Simulation summary

crystal, space group, functional, mean atomic volume [A^3/atom], observed
CuAu-I ordered InGaAs2, P-4m2, PET-OMat-S (machine-learned potential), 26.7, -
In2GaAlP4, P3m1, DFT-PBE, 23.6, -
CaMgRh4O8, F-43m, DFT (LDA), 11.4, -
RbNaO2, Pmmn, DFT-PBEsol, 17.3, -
WMoO6, Amm2, rev-vdW-DF2, 12.7, -
Au2In2SnSb, Amm2, DFT-PBEsol, 24.3, -
GeSb2Te4 (GST124), R3m, DFT (LDA), 29.8, -
SbAsI6, R3, MACE-MPA-0+D3(BJ) (machine-learned potential), 37.6, -
SrCaNb2O6, P4mm, DFT-PBE, 13.3, -
Co2NiSi6, P-3m1, MACE-MPA-0 (machine-learned potential), 13.1, -
BiSbTe3, P2/m, PBE+D3(BJ), 32.7, -
InGaAl2O6, Cm, DFT-PBEsol, 10.4, -
CdMgGa4O8, F-43m, SevenNet-0 (machine-learned potential), 11.4, -
InGaSe2, Cm, PBE+D3(BJ), 26.8, -
TiNiGe, Pnma, SevenNet-l3i5 (machine-learned potential), 14.0, -
In3GaO6, R3, MACE-MPA-0+D3(BJ) (machine-learned potential), 12.1, -
CdZnSeTe, R3m, PET-OMat-S (machine-learned potential), 29.7, -
TaMoN2, P-3m1, SevenNet-l3i5 (machine-learned potential), 10.9, -
HfZrO4, Pmmn, MACE-MPA-0+D3(BJ) (machine-learned potential), 11.3, -
Sc3InGa2N6, C2/m, DFT-PBE, 11.3, -
Sn2NBr, Pmn2_1, PET-MAD-S 1.6+D3(BJ) (machine-learned potential), 22.6, -
Re2WO9, P-3m1, DFT-r2SCAN, 13.4, -
K3SbS4 (potassium thioantimonate), I-43m, SevenNet-l3i5 (machine-learned potential), 30.5, K3SbS4 (Cmc21): volume = 29.12 Å³/atom (diffraction)
WMoO4, Cmmm, DFT-PBEsol, 10.9, -
zinc-blende CdSe, F-43m, PBE+D3(BJ), 29.0, CdSe (P63mc): volume = 28.05 Å³/atom (diffraction)
Sn4Si3Ge5, Cm, DFT-PBEsol, 25.7, -
Y4SbAsS3, P-6m2, SevenNet-l3i5 (machine-learned potential), 26.7, -
SnGe2Si21, Cmm2, PET-MAD-S 1.6 (machine-learned potential), 22.1, -
TaNbO5, Amm2, SevenNet-l3i5 (machine-learned potential), 14.3, -
c-boron nitride, -, revTPSS, 5.9, volume = 5.91 Å³/atom (diffraction)
Mg3As2P4, P-43m, DFT (LDA), 21.8, -
Cu2GeSe3, Cc, MACE-MPA-0 (machine-learned potential), 22.2, "volume = 21.48 Å³/atom (293 K, diffraction)"